At the LDA against the same mixture level, Hg3Re2O8S2 (R-3m) (compare: mixture) shows a LDA energy relative to the mixture of competing phases of 119 meV per atom.
According to DFT (r2SCAN), the (331) surface plane of YScPd2 (Fm-3m, #225) has an E_surf of 1.27 J/m2.
According to PBE0, tetragonal HfO2 has a net magnetic moment μ of 0.00 μB/atom.
According to DFT (r2SCAN), CsPt3Tl (Pmmn, #59) has a calculated energy gap of 0.00 eV.
At the hybrid DFT (HSE06) level, LiBeN (Pmn21, #31) shows a calculated E_g^dir of 4.20 eV.
At the DFT-PBE level, MgTa2Co3Sb3 (P3m1, #156) shows an atomic volume of 17.9 Å³ per atom.
According to r2SCAN+rVV10, LaH2I (P-3m1, #164) has a ρ of 5.35 g/cc, an energy relative to the most stable decomposition products of -7 meV per atom and a cohesive energy of the solid of 3.71 eV per atom.
At the r2SCAN+U level, CaCoF4 (C2/c, #15) shows a net magnetic moment μ of 0.00 μB/atom.
According to DFT (r2SCAN), RhZn13 (C2/m) has a calculated energy gap of 0.00 eV.
At the r2SCAN+U+V level, Mn2FeF6 (P42/mnm) (element: Fe) shows a mean U_LR (r2SCAN) of 5.68 eV and a mean linear-response V (metal–ligand, r2SCAN) of 1.08 eV.
At the r2SCAN+U+rVV10 level, RbMnCl4 (P-1, #2) shows a ρ of 2.88 g/cc and an energy relative to the most stable decomposition products of 46 meV per atom.
According to DFT (r2SCAN), TiNb (Cmmm, #65) has a ρ of 6.59 g/cc, an energy relative to the most stable decomposition products of 50 meV per atom, a cohesive energy of the solid of 5.51 eV per atom and a N(E_F) of 1.23 per eV per atom.
According to DFT (r2SCAN), Nb2Ni3CdSn3 (I-4m2, #119) has a heat of formation of -0.23 eV per atom.
According to DFT (r2SCAN), RbClO4 (P4/nbm, #125) has a heat of formation of -0.68 eV per atom. In experiments on RbClO4 (Pnma), the formation enthalpy is -103.87 kcal/mol, or -0.75071 eV/atom (298 K).
At the QSGW with the vertex level, Sr2Sn (Fm-3m, #225) shows a QP energy gap at the vertex-corrected QSGW level of 1.23 eV and a minimum direct band gap from QSGW with vertex corrections of 1.23 eV.
According to DFT (r2SCAN), Cu3Mo2O8(OH)2 (P-1, #2) has a maximum local magnetic moment of 0.69 Bohr magnetons, a magnetic polarization J of 0.00 T and an energy gain of the FM state over the most stable alternative spin configuration of -2 meV per magnetic atom.
According to PBEsol, from the elastic constants, VPt2 (Cmcm, #63) has a longitudinal sound velocity v_l (polycrystalline average) of 5.03 km s⁻¹, a polycrystalline transverse sound velocity of 2.62 km s⁻¹ and a Debye temperature θ_D calculated from elastic constants of 359 K.
According to r2SCAN+rVV10, CsCuSnAs2 (I-4m2) has a net magnetic moment μ of 0.00 μB/atom.
At the DFT (r2SCAN) level, Mo2As3P (Cm) shows a ρ of 7.59 g/cc, an energy relative to the most stable decomposition products of 40 meV per atom, a cohesive energy of the solid of 4.21 eV per atom and a N(E_F) of 0.26 per eV per atom.
At the DFT (r2SCAN) level, NiFeO3 (R3, #146) shows a net magnetic moment μ of 0.40 μB/atom.
According to DFT-PBE, Cs5AgSn4 (I-4m2, #119) has a calculated E_g^dir of 0.34 eV.
At the DFT (r2SCAN) level, SrFeBe2H8 (P-3m1, #164) shows an atomic volume of 7.5 Å³ per atom.
According to r2SCAN+U, Rb2AlCrF6 (Fm-3m, #225) has a maximum local magnetic moment of 4.10 Bohr magnetons, a magnetic polarization J of 0.39 T and an energy gain of the FM state over the most stable alternative spin configuration of 0.0 meV per magnetic atom.
According to r2SCAN+rVV10, rock-salt ErBi has an atomic volume of 30.1 Å³ per atom. When it is measured, the volume is 29.59 Å³/atom (diffraction).
At the DFT-PBE level, NiFeGaO4 (Imma, #74) shows a calculated energy gap of 0.46 eV.
At the hybrid DFT (HSE06) level, Li4BaBi2 (R-3m, #166) shows a calculated E_g^dir of 1.19 eV and a ρ of 5.34 g/cc.
According to r2SCAN+rVV10, rock-salt EuS (Fm-3m, #225) has a net magnetic moment μ of 3.50 μB/atom. Experimentally, EuS (Fm-3m) has a saturation moment per atom of 3.5 μB (NaCl type, low temperature).
According to HSEsol, matlockite-type BiOBr has a calculated energy gap of 3.05 eV. In the lab, it shows a band gap of 2.75 eV (indirect).
According to DFT-PBE, Ba3MnNb2O9 (P-3m1) has a heat of formation of -2.73 eV per atom.
At the DFT (r2SCAN) level, K4CuNiS4 (I222) shows a calculated energy gap of 0.43 eV.
According to DFT-PBE, BaHf(BO3)2 (R-3m, #166) has a heat of formation of -2.95 eV per atom.
According to r2SCAN+rVV10, Sr4Ag2C6Se5 (P321, #150) has a ρ of 4.89 g/cc, an energy relative to the most stable decomposition products of 50 meV per atom, a cohesive energy of the solid of 5.44 eV per atom and a N(E_F) of 0.00 per eV per atom.